First-principles data

## wurtzite ZnS [P63mc]
GGA-PBEsol results
volume per atom: 19 Å3/atom
lab value: volume = 19.81 Å³/atom (diffraction)

## ordered Zn0.25Cd0.75ZrBi [I4mm]
r²SCAN+SOC results
volume per atom: 25 Å3/atom

## cubic CaSiO3 perovskite [Pm-3m], +4.5% biaxial strain in the (110) plane
B1WC results
volume per atom: 10 Å3/atom
lab value: unstrained CaSiO3 (P-1): volume = 13.23 Å³/atom (diffraction)

## ordered CaAuAs0.25P0.75 [Fmm2]
HSE06 hybrid DFT results
volume per atom: 22 Å3/atom

## cubic CsCdCl3 [Pm-3m], +3% biaxial strain in the (001) plane
PBEsol+D3 results
volume per atom: 29 Å3/atom
lab value: unstrained CsCdCl3 (Pm-3m): volume = 28.12 Å³/atom (diffraction)

## SrNiAgZn [R3m]
GGA-PBEsol results
volume per atom: 21 Å3/atom

## Li3ClI2 [Imm2]
GGA-PBEsol results
volume per atom: 27 Å3/atom

## CdZn5S4Se2 [P3m1], at 1 GPa
WC results
volume per atom: 21 Å3/atom